Computed values

crystal; symmetry; theory; result; experiment
KNbO3; R-3; r²SCAN; "a 5.456 Å; cell parameter along the c axis 17.69 Å; mass density 3.932 g/cm3; mean NN distance 2.056 Å"; KNbO3 (orthorhombic, Amm2): density 4.621 g/cm³ (single crystal)
Zn2MgO3; I-4m2; r²SCAN; calculated direct band gap 1.956 eV; Zn2MgO3 (alloy, P63mc): band gap 3.99 eV (film, optical transmission)